At the DFT-HSE06 level, h-TiAl2 (+2.25% shear strain between [001] and [010]) shows a computed band-gap energy of 0.00 eV.

At the DFT-HSE06 level, Au5Cu4Bi (P3m1) shows a computed band-gap energy of 0.00 eV.

According to N12, NbSn3S2Se6 (#156) has a computed band-gap energy of 0.00 eV.

According to PBEsol+D3(BJ), SrMg2P2O8 (#147) has a computed band-gap energy of 4.94 eV.

At the DFT-HSE06 level, NiAl2S4 (#12) shows a computed band-gap energy of 2.50 eV.

According to DFT-HSE06, PtCo5 (#189) has a computed band-gap energy of 0.00 eV.

At the DFT-HSE06 level, Na2ThSb2 (#164) (+0.75% shear strain between [1-100] and [11-20]) shows a computed band-gap energy of 1.21 eV.

At the r2SCAN+rVV10 level, Y3PdAg2 (#123) shows a computed band-gap energy of 0.00 eV.

According to DFT-r2SCAN, Ta2VSiC4 (P3m1) (on the lattice of Ta2NbSiC4) has a computed band-gap energy of 0.00 eV.

At the r2SCAN+D3(BJ) level, Ca2UP2O10 (#12) shows a computed band-gap energy of 2.28 eV.

At the WC level, ordered ScHf3As0.5P1.5 (#38) (on the lattice of Sc2Ti6AsP3) shows a computed band-gap energy of 0.00 eV.

According to DFT-HSE06, W3Co2Al3 (#189) (-2.4% biaxial strain in the (11-20) plane) has a computed band-gap energy of 0.00 eV.

At the r2SCANh level, Co2WSi3 (#115) (+1.6% biaxial strain in the (001) plane, other dimensions held) shows a computed band-gap energy of 0.85 eV.

At the DFT-HSE06 level, CdS (#160) shows a computed band-gap energy of 2.15 eV. Measurements on CdS (P63mc) find a band gap of 2.58 eV (at 1.3 K).

At the WC level, Cs2TlCl5 (#107) (+1.5% uniaxial strain along [110]) shows a computed band-gap energy of 2.46 eV.

According to PBEsol+SOC, NbCr3Al2C2 (P3m1) (-3% biaxial strain in the (0001) plane, other dimensions held) has a computed band-gap energy of 0.00 eV.

At the DFT-HSE06 level, ScGaO3 (#194) (on the lattice of ScInO3) shows a computed band-gap energy of 2.96 eV.

At the HSE06+D3(BJ) level, PF3 (#173) (at 1 GPa) shows a computed band-gap energy of 7.43 eV.

At the AM05 level, Ta (Fm-3m) shows a computed band-gap energy of 0.00 eV. Experiment gives Ta (Im-3m) a band gap of 0 eV (a metal, no gap).

At the DFT-HSE06 level, FePS (#14) shows a computed band-gap energy of 1.32 eV. Experiment gives it a band gap of 0.25 eV (arsenopyrite type, ceramic, thermal gap, from resistivity above 500 K, resistivity vs temperature).

At the DFT-r2SCAN level, Pb6S5Se (#12) (-1.6% uniaxial strain along [100]) shows a computed band-gap energy of 0.51 eV.

According to DFT-HSE06, ordered AgAl0.5Ga0.5O2 (#12) (on the lattice of Ag2CrGaO4) has a computed band-gap energy of 2.38 eV.

At the DFT-HSE06 level, In4HgTe3 (#69) shows a computed band-gap energy of 0.00 eV.

According to rev-vdW-DF2, W2MoCo3 (#25) (at 1.5 GPa) has a computed band-gap energy of 0.00 eV.

At the DD-r2SCANH level, LaAsO4 (I41/amd) (on the lattice of LaVO4) shows a computed band-gap energy of 7.49 eV.

At the DFT-HSE06 level, BiTaO4 (#63) shows a computed band-gap energy of 3.48 eV. When BiTaO4 (phase not stated) is measured, the band gap is 2.7 eV.

According to DFT-HSE06, Ti2NbCo8Al (#69) (+2% biaxial strain in the (001) plane, other dimensions held) has a computed band-gap energy of 0.00 eV.

According to DD-r2SCANH, HgZn4S3Se2 (I-4m2) has a computed band-gap energy of 2.05 eV.

At the rev-vdW-DF2 level, WTi2S2Se4 (#156) (-3% biaxial strain in the (0001) plane, other dimensions held) shows a computed band-gap energy of 0.00 eV.

At the mBEEF level, RbAg2TlSe2 (#12) shows a computed band-gap energy of 0.64 eV.

At the DFT-HSE06 level, La2Cu2S5 (P42/m) shows a computed band-gap energy of 0.00 eV.

At the DFT (LDA) level, Ta5Ni (#194) shows a computed band-gap energy of 0.00 eV.